{"compound": "α-strontium metatantalate", "experimental value": "band gap 4.4 eV (powder, diffuse-reflection absorption spectroscopy)", "method": "DFT-HSE06", "calculated band gap [eV]": 4.86}
{"compound": "tetragonal Ca₅AuGa₂", "space_group": "#140", "method": "DFT-r2SCAN", "magnetization M [μB per atom]": 0.00}
{"compound": "RaC4O4", "space_group": "I41/a", "method": "DFT-r2SCAN", "formation enthalpy [eV atom⁻¹]": -1.20}
{"compound": "ZnBe3Se4", "space_group": "P-43m", "method": "DFT-r2SCAN", "remark": "without LO-TO splitting", "ω_max(Γ) [cm⁻¹]": 552}